We ran vdW-DF-cx on dhcp Co and found that its lowest Γ-point phonon frequency excluding acoustic modes (imaginary reported as negative) is 114.2 cm^-1.
When Al5As2Sb3 [I-4m2] (+1.5% biaxial strain in the (001) plane, other dimensions held) is calculated with HSE06, the calculated band gap is 1.46 eV.
When NaFeN [P63mc] (-0.5% biaxial strain in the (10-10) plane) is calculated with GGA-PBE, the lattice parameter c is 9.823 Å, the ρ is 4.011 g cm⁻³, the mean NN distance is 2.062 Å, the minimum first-shell coordination distance d_min of Fe is 1.795 Å, the longest Fe–X distance (X = first-shell neighbor) is 1.797 Å and the strain perpendicular to the (10-10) plane is 0.349 %.
When TiSi4C5 [R3m] is calculated with GFN1-xTB (tight binding), the hole effective mass mh* harmonically averaged over directions is 1.284 m_0, the Hill shear modulus is 97.87 GPa, the Young's modulus (Voigt–Reuss–Hill average) is 251.0 GPa, the single-crystal elastic constant C11 is 367.3 GPa and the single-crystal elastic constant C12 is 130.3 GPa.
When Zn2PH [P-6m2] is calculated with LDA, the lowest Γ-point phonon frequency excluding acoustic modes (imaginary reported as negative) is -427.7 cm^-1.
We ran GGA-PBE on TiNiAl2 [I4/mmm] (+4.5% uniaxial strain along [001]) (remark: doubtful) and found that its net magnetization is 0.30 μB per atom.
When InSb [Cmcm] is calculated with SevenNet-0 (machine-learned potential) (remark: doubtful), the total energy with respect to the NaCl-type structure is -15.44 meV/atom.
We ran revPBE on Hf2TiSiO8 [I-4m2] and found that its hole effective mass mh* harmonically averaged over directions is 3.830 m_0.
We ran mBJ on Pb3HfTi2O9 [Cmmm] (remark: doubtful) and found that its hole effective mass mh* harmonically averaged over directions is 0.588 m_0.
We ran GFN1-xTB (tight binding) on Pt7Cu [Fm-3m] and found that its vL (polycrystal) is 3.236 km/s, its polycrystalline transverse sound velocity is 0.674 km/s and its Debye temperature from elastic constants is 89.60 K.
We ran GGA-PBEsol on AgAuSe [Cmcm] (remark: doubtful) and found that its Hill shear modulus is 10.94 GPa, its Young's modulus (Voigt–Reuss–Hill average) is 30.06 GPa, its νH is 0.374, its vL (polycrystal) is 2.355 km/s, its polycrystalline transverse sound velocity is 1.058 km/s and its Debye temperature from elastic constants is 127.3 K.
We ran LDA on BaMgGe [F-43m] and found that its incompressibility is 37 GPa.
We ran GGA-PBE on FeCo2 [P-3m1] and found that its density of states within about 0.2 eV of the Fermi energy is 0.984 states/eV per atom, its average Fermi velocity is 3.062 10⁵ m/s, its spin polarization near the Fermi level is -60.09 % and its maximum site-projected spin moment is 2.434 Bohr magnetons.
We ran HSE06 on YScO3 [P6_3/mmc] (-0.8% [1-100] uniaxial strain) and found that its calculated band gap is 4.90 eV. Measurements on YScO3 (phase not stated) find a band gap of 5.8 eV (film, co-sputtered on Ge).
When K2Br3 [R-3c] is calculated with r²SCAN, the density of states within about 0.2 eV of the Fermi energy is 0.949 states/eV per atom.
We ran GGA-PBE on HfZrGe2O8 [C2/m] (+1% [010] uniaxial strain) and found that its cell length a is 9.379 Å, its lattice constant b is 6.225 Å, its lattice parameter c is 4.690 Å, its ρ is 6.587 g cm⁻³, its mean NN distance is 1.962 Å and its minimum first-shell coordination distance d_min of Hf is 2.060 Å.
When Na2IrO3 [C2/m] (+2.25% uniaxial strain along [100], other dimensions held) is calculated with GGA-PBE, the density of states within about 0.4 eV of the Fermi energy is 0.465 states/eV per atom, the spin polarization near the Fermi level is -40.76 %, the maximum site-projected spin moment is 0.605 Bohr magnetons, the total energy per atom referenced to zero strain is 2.878 meV/atom and the σ (uniaxial, tension positive) is 4.077 GPa. As measured, unstrained Na2IrO3 (C2/m) has an ordered moment of 0.22 μB (for Ir, zigzag order, neutron diffraction).
When CoPbH3 [Cmcm] ((010) biaxial strain, ε = -1.2%) is calculated with rVV10 (remark: doubtful), the lattice constant b is 14.14 Å, the minimum first-shell coordination distance d_min of H is 0.894 Å and the strain perpendicular to the (010) plane is 0.967 %.
We ran GGA-PBEsol on Sc2Ga2YN5 [I-4m2] and found that its E_form is -1.15 eV/atom.
We ran LDA on CdCl2 [R-3m] (+2% uniaxial strain along [11-20]) and found that its volume per atom is 23.1 A^3/atom. Experiment gives unstrained CdCl2 (R-3m) a volume of 24.94 Å³/atom (diffraction).
When Ti2V2Si3Ge [Pm] is calculated with MACE-MPA-0 (machine-learned potential), the E_form is -0.55 eV/atom.
We ran GGA-PBE on 2H-GaAs (remark: without LO-TO splitting) and found that its maximum zone-center phonon frequency (no LO-TO splitting) is 253 cm^-1. Measurements on GaAs (P63mc) find a highest zone-centre phonon of 267 cm⁻¹ (nanostructure, Raman scattering at room temperature).
We ran PET-OMAD-S (machine-learned potential) on InGaAl6N8 [Pm] and found that its volume per atom is 11.2 A^3/atom.
We ran LDA on α-GeTe [R3m] and found that its volume per atom is 26.1 A^3/atom. Measurements on GeTe (Fm-3m) find a volume of 26.81 Å³/atom (diffraction).